| formula | symmetry | theory | result | measured |
|---|---|---|---|---|
| Ba3Sc2O5Te | P4/mmm, no. 123 | DFT-HSE06 | V/N 19 Å^3/atom | - |
| LaThN2Br | C2/m, no. 12 | r2SCAN+rVV10 | density 7.33 g/cm3; formation energy ΔEcp relative to the most competing phases -56 meV/atom; E_coh per atom 6.41 eV atom⁻¹ | - |
| ordered Mg0.25Cd0.75Se | I-42m, no. 121 | DFT-r2SCAN | calculated Kane energy at the minimum direct band gap 9.99 eV; calculated absorption onset offset E_onset − Eg 0.09 eV | - |
| TiSn2O4 | P42/mbc, no. 135 | DFT-HSE06 | calculated band gap 1.9 eV | optical gap 1.5 eV (roughly, the onset of the photovoltage, at an unstated temperature, by surface photovoltage spectroscopy, on a powder) |